Calculations on α-quartz GeO2 (P3121) with r2SCAN0 yield a calculated widest band gap in the vicinity of the Fermi level of 6.643 eV and a calculated E_gap (HOMO-LUMO) of 6.643 eV. In experiments on GeO2 (P3121), the band gap is 6.6 eV (hexagonal, quartz type).
With HSE06, we obtain for Pb substituting for Cu in CuBS2 (I-42d) (10% Pb) a calculated widest band gap in the vicinity of the Fermi level of 1.913 eV and a calculated E_gap (HOMO-LUMO) of 0.000 eV. In the lab, CuBS2 (I-42d) shows an optical gap of 3.61 eV (at an unstated temperature, by diffuse reflectance, on a powder).
Calculations on Mo3S4 (R-3) with HSE06 yield a calculated widest band gap in the vicinity of the Fermi level of 0.597 eV and a calculated E_gap (HOMO-LUMO) of 0.000 eV. In experiments on Mo3S4 (R-3), the band gap is 0 eV (Mo6PbS8 type, a metal, no gap).
With LDA, we obtain for 2H-MoS2 (P63/mmc) a calculated widest band gap in the vicinity of the Fermi level of 0.831 eV and a calculated E_gap (HOMO-LUMO) of 0.831 eV.
Calculations on a manganese atom occupying a titanium lattice site (Mn_Ti) in ilmenite-type nickel(II) titanate (with 12.5% manganese) with HSE06 (remark: not the ground state) yield a calculated widest band gap in the vicinity of the Fermi level of 3.540 eV, a calculated E_gap (HOMO-LUMO) of 3.540 eV, a total spin moment m_s of the cell of 19 μ_B and a highest spin magnetic moment among all atomic sites of 2.797 μ_B.
Calculations on Pd2TlSe3 (P-3m1) with HSE06 (remark: doubtful) yield a calculated widest band gap in the vicinity of the Fermi level of 0.713 eV and a calculated E_gap (HOMO-LUMO) of 0.713 eV.
Calculations on Cs3Li3Fe3AsS5 (P1) (far pair) with PBEsol0 (remark: doubtful) yield a calculated widest band gap in the vicinity of the Fermi level of 1.701 eV.
With AM05+U+SOC, we obtain for GdAlO3 perovskite (Pnma) a calculated widest band gap in the vicinity of the Fermi level of 5.060 eV and a calculated E_gap (HOMO-LUMO) of 5.060 eV. In experiments on it, the optical gap is 7.08 eV (host exciton energy).
With HISS, we obtain for a sulfur atom occupying a tellurium lattice site (S_Te) in Cd₂HgSe₂Te (P3m1) (substitution level 1/4) a calculated widest band gap in the vicinity of the Fermi level of 0.879 eV and a calculated E_gap (HOMO-LUMO) of 0.879 eV.
Calculations on a sulfur atom occupying a chlorine lattice site (S_Cl) in Rb₂AgCuBr₄Cl₂ (I4/mmm) (substitution level 1/8) with r2SCANh (remark: doubtful) yield a calculated widest band gap in the vicinity of the Fermi level of 0.408 eV, a calculated E_gap (HOMO-LUMO) of 0.408 eV, a total spin moment m_s of the cell of 3 μ_B and a highest spin magnetic moment among all atomic sites of 0.533 μ_B.
With LDA, we obtain for Ba substituting for Rb in RbGaH2 (Pnma) (1 in 16) a calculated widest band gap in the vicinity of the Fermi level of 1.181 eV and a calculated E_gap (HOMO-LUMO) of 0.000 eV.
Calculations on SrCaAl₄O₈ (Imm2) with DD-r2SCANH yield a calculated widest band gap in the vicinity of the Fermi level of 8.071 eV and a calculated E_gap (HOMO-LUMO) of 8.071 eV.